When orthorhombic NbNiMo4 [Cmmm] is calculated with DFT (PBEsol), the lowest Γ-point phonon frequency excluding acoustic modes (imaginary reported as negative) is 114.8 cm^-1.

When Ag2MnGeS4 [I-4] (spins parallel) is calculated with DFT (PBEsol), the net spin moment is 0.6 μB per atom.

When monoclinic Zr4Ti4CuAg3 [Cm] (+3% biaxial strain parallel to (010), zero out-of-plane strain) is calculated with PET-OMat-S (machine-learned potential), the strain energy is 21.94 meV/atom and the average in-plane stress (tensile positive) is 5.779 GPa.

When Ba2NbO4 [I4/mmm] is calculated with r2SCAN meta-GGA, the density of states within about 0.2 eV of the Fermi energy is 0.393 states/eV per atom.

When hexagonal V2CSb [P63/mmc] (biaxially strained by +3% in the (0001) plane) is calculated with r2SCAN meta-GGA, the a is 3.272 Å, the c is 12.11 Å, the density ρ is 6.969 g/cc, the average nearest-neighbor distance ⟨d_NN⟩ is 2.283 Å, the shortest V–X distance (X in the first shell) is 2.101 Å and the first-shell V bond distance (max.) is 2.101 Å.

We ran DFT (PBEsol) on trigonal Tl2LiMnH6 [P-3m1] (4 GPa) (remark: doubtful) and found that its a is 4.885 Å and its c is 4.886 Å.

When orthorhombic Ag3SiTe4 [Pmn21] is calculated with HSE06 hybrid DFT (remark: doubtful: it includes the strain energy of another functional's geometry), the formation energy from the elements is -0.1 eV atom⁻¹.

When cubic Hf3Sn [Pm-3n] is calculated with OFR2, the density of states within about 0.2 eV of the Fermi energy is 1.198 states/eV per atom.

We ran r2SCAN meta-GGA on monoclinic Fe3CoPt4 [C2/m] and found that its density of states within about 0.2 eV of the Fermi energy is 0.483 states/eV per atom, its spin polarization near the Fermi level is -40.10 % and its highest spin magnetic moment among all atomic sites is 3.257 μ_B.

We ran PET-MAD-S 1.6 (machine-learned potential) on V2Sn [I4/mmm] (+1.5% biaxial strain in the (001) plane) and found that its V/N is 16 A^3/atom.

We ran mBJ on hexagonal InHF2 [P63/mmc] and found that its orientationally averaged effective hole mass (harmonic average) is 2.551 m_0.

We ran DFT (PBEsol) on EuZnBi [P63/mmc] and found that its density of states within about 0.2 eV of the Fermi energy is 0.660 states/eV per atom, its spin polarization near the Fermi level is 38.99 % and its highest spin magnetic moment among all atomic sites is 6.627 μ_B.

We ran DFT (PBEsol) on hexagonal trimanganese silicide [P63/mmc] (remark: not the ground state) and found that its density of states within about 0.2 eV of the Fermi energy is 1.391 states/eV per atom, its spin polarization near the Fermi level is 44.25 %, its highest spin magnetic moment among all atomic sites is 1.307 μ_B, its MCA energy (positive for easy-axis anisotropy) is -0.134 meV/atom, its magnetocrystalline anisotropy constant K (K > 0 for an easy axis) is -1.964 MJ/m³ and its orbital magnetic moment of the most magnetic element is 0.014 μ_B. Measurements on Mn3Si (DO3, Fm-3m) find an ordered moment of 0.19 μB (for Mn, A,C site).

When orthorhombic Li2HgSiSe4 [Aem2] is calculated with HSE06 hybrid DFT, the formation energy from the elements is -0.8 eV atom⁻¹.

When cubic Mg3Cu3As4 [P-43m] is calculated with PET-OMat-S (machine-learned potential), the formation energy from the elements is -0.1 eV atom⁻¹.

We ran r2SCAN meta-GGA on tetragonal ordered In0.8Ga0.2N [I-4m2] and found that its V/N is 15 A^3/atom.

We ran GFN1-xTB (tight binding) on tetragonal ordered Sn0.5Ge1.5C3 [I-4m2] and found that its G_VRH is 114.6 GPa, its E_VRH is 287.0 GPa, its elastic stiffness coefficient c11 is 366.7 GPa, its elastic stiffness coefficient c12 is 69.73 GPa and its elastic stiffness coefficient c13 is 133.7 GPa.

We ran DFT (PBEsol) on rhombohedral Ru3Ni2Co2 [R-3m] and found that its density of states within about 0.2 eV of the Fermi energy is 1.282 states/eV per atom, its spin polarization near the Fermi level is -43.07 % and its highest spin magnetic moment among all atomic sites is 1.571 μ_B.

We ran WC on tetragonal PdIn2Br4Cl2 [I4/mmm] (remark: doubtful: it includes the strain energy of another functional's geometry) and found that its formation energy from the elements is -0.6 eV atom⁻¹.

When U2N2Te [P-3m1] is calculated with DFT (PBEsol), the V/N is 18 A^3/atom. In experiments on U2N2Te (I4/mmm), the volume is 19.73 Å³/atom (diffraction).

We ran HSE06 hybrid DFT on trigonal Pb5CdSe6 [P-3m1] (2 GPa) and found that its V/N is 27 A^3/atom.

We ran HSE12s on tetragonal Zn2LaSi2 [P4/mmm] and found that its computed band gap is 0.0 eV.

When ScHfCoNi [F-43m] (+1.12% shear strain between [001] and [110]) is calculated with DFT (PBEsol), the density of states within about 0.2 eV of the Fermi energy is 0.848 states/eV per atom, the mean Fermi velocity ⟨v_F⟩ is 4.120 10⁵ m/s, the strain energy is 0.325 meV/atom and the stress in shear is 0.623 GPa.

We ran OFR2 on tetragonal BaVNiP2 [I-4m2] (+2% biaxial strain parallel to (001), zero out-of-plane strain) and found that its density of states within about 0.2 eV of the Fermi energy is 0.342 states/eV per atom, its spin polarization near the Fermi level is 63.60 % and its highest spin magnetic moment among all atomic sites is 1.178 μ_B.

When orthorhombic Zr4Ni [Fmmm] (in the Nb4Ni lattice) is calculated with SOGGA, the density of states within about 0.2 eV of the Fermi energy is 1.108 states/eV per atom.

We ran DFT (PBEsol) on K3AsP2 [C2/c] (+0.8% uniaxial strain along [100]) and found that its strain energy is 0.032 meV/atom and its longitudinal stress in uniaxial tension (+) or compression (−) is 0.047 GPa.

When orthorhombic BaCu2O3 [Cmmm] is calculated with MACE-MPA-0 (machine-learned potential), the Debye temperature derived from elastic moduli is 368.6 K.

When CoPSe [P21/c] (+2.4% biaxial strain in the (100) plane, other dimensions held) is calculated with PET-OMat-S (machine-learned potential), the strain energy is 18.18 meV/atom and the average in-plane stress (tensile positive) is 7.503 GPa.

When palladium is calculated with GFN1-xTB (tight binding), the V/N is 16 A^3/atom. Experimentally, it has a volume of 14.75 Å³/atom (diffraction).

When orthorhombic NiRhCu3 [Imm2] is calculated with r2SCAN+rVV10 (remark: doubtful: it includes the strain energy of another functional's geometry), the formation energy from the elements is 0.1 eV atom⁻¹.

When SnCl2 [Fm-3m] is calculated with r2SCAN+rVV10, the density ρ is 3.888 g/cc, the average nearest-neighbor distance ⟨d_NN⟩ is 2.974 Å, the a is 6.867 Å and the minimum pair distance r_min around Sn sites is 2.974 Å. As measured, SnCl2 (Pnma) has a density of 3.9 g/cm³ (298 K).

We ran MACE-MPA-0 (machine-learned potential) on CsCl-type TiRu (+1.5% [111] uniaxial strain) and found that its strain energy is 2.137 meV/atom and its longitudinal stress in uniaxial tension (+) or compression (−) is 3.084 GPa.